Simulation summary

r²SCAN run on CdO6Sn5 (Cm) (remark: doubtful: it includes the strain energy of another functional's geometry) finished: E_form = -1.19 eV per atom
rev-vdW-DF2 run on Ta2WMoS8 (Cm) (remark: doubtful: it includes the strain energy of another functional's geometry) finished: E_form = -1.18 eV per atom
BLYP run on Ag2PdSn (Pm) (remark: doubtful: it includes the strain energy of another functional's geometry) finished: E_form = -0.03 eV per atom
GGA-PBEsol run on Ge4NiPd2Pt (Pm) finished: E_form = -0.47 eV per atom
rev-vdW-DF2 run on BiIW (P-6m2) finished: E_form = 0.59 eV per atom
optB88-vdW run on GaInP2 (P3m1) (remark: doubtful: it includes the strain energy of another functional's geometry) finished: E_form = -0.28 eV per atom
PET-OMAD-S (machine-learned potential) run on Cd2SSe (P3m1) finished: E_form = -0.59 eV per atom
GGA-PBEsol run on AgAu3Be3Mn (R3) finished: E_form = -0.02 eV per atom
revPBE+D3(BJ) run on AuAl (Pm-3m) finished: E_form = -0.27 eV per atom [measured: AuAl (phase not stated): formation enthalpy -77.4 kJ/mol (assumed ordered)]
PBE+U run on Al3GdO7Sr (Cmm2) finished: E_form = -3.56 eV per atom
SCAN run on O6SnSr2Ti (P4/mmm) (remark: doubtful: it includes the strain energy of another functional's geometry) finished: E_form = -3.01 eV per atom
GGA-PBEsol run on A15 vanadium-gallium (Pm-3n) finished: E_form = -0.19 eV per atom
PET-OMAD-S (machine-learned potential) run on Li4Au2GePb (R3m) finished: E_form = -0.45 eV per atom
PBE+D3(BJ) run on bismuth(III) iodide (P-3) finished: E_form = -0.77 eV per atom [measured: BiI3 (R-3): formation enthalpy -151 kJ/mol (298 K)]
LAK run on Ca2Cl6Pb (P-3m1) (remark: doubtful: it includes the strain energy of another functional's geometry) finished: E_form = -2.36 eV per atom
GGA-PBEsol run on As2Ga3P (P3m1) finished: E_form = -0.33 eV per atom
rev-vdW-DF2 run on GaSbSeTe2 (Imm2) finished: E_form = -0.15 eV per atom
DFT-LDA run on AsPRu2Ti2 (P-6) finished: E_form = -0.91 eV per atom
GGA-PBEsol run on Hf2O8SiZr (R3m) finished: E_form = -3.10 eV per atom
revPBE run on C2HgO6Zn (R-3) (remark: doubtful: it includes the strain energy of another functional's geometry) finished: E_form = -1.13 eV per atom
r²SCAN run on rhombohedral perovskite lanthanum manganese oxide (remark: doubtful: it includes the strain energy of another functional's geometry) finished: E_form = -3.01 eV per atom [measured: LaMnO3 (Pnma): formation enthalpy -1425 kJ/mol (298.15 K, experimental standard enthalpy)]
MACE-MPA-0 (machine-learned potential) run on FeH6Sr2 (Fm-3m) finished: E_form = -0.57 eV per atom
r²SCAN+D3(BJ) run on BaLaBi2Sb2 (Cm) (remark: doubtful: it includes the strain energy of another functional's geometry) finished: E_form = -0.72 eV per atom
GGA-PBEsol run on La3YFe4O12 (Im-3m) finished: E_form = -2.45 eV per atom